Simulation summary

Task: estimate the HSE result for monoclinic Ag2CdSnSe2S2 (Pm, no. 6).
Answer: calculated minimum direct band gap 0.52 eV

Q: What does HSE give for monoclinic LaBi3S8 (Cm, no. 8)?
A: The calculated band gap is 1.65 eV.

Q: What does r2SCAN+rVV10 give for tetragonal RaSnAs2 (I4/mcm, no. 140)?
A: The volume per atom is 29.7 Å³ per atom.

Task: estimate the r²SCAN result for BaCuSi (P213).
Answer: heat of formation -0.35 eV/atom

Q: What does r²SCAN give for monoclinic aluminium tantalate (AlTaO4) (C2/m, no. 12)?
A: The bulk modulus K is 202 GPa.

Task: estimate the r²SCAN result for LiPd2Al3 (P-3m1).
Answer: mass per unit volume 5.93 g cm⁻³, E_compound − E_competing phases 11 meV/atom, cohesive energy 4.16 eV/atom and N(EF) 0.22 per eV per atom

Task: estimate the G₀W₀@r2SCAN result for SrHfO3 (Pnma).
Answer: calculated Eg^QP (G₀W₀) 6.54 eV
Experiment gives SrHfO3 (Pnma) a band gap of 6.1 eV (film, spectroscopic ellipsometry).

Task: estimate the r2SCAN+rVV10 result for SeO2 (P21).
Answer: mass per unit volume 4.03 g cm⁻³ and E_compound − E_competing phases 43 meV/atom
As measured, SeO2 (downeyite, P42/mbc) has a density of 4.161 g/cm³ (X-ray).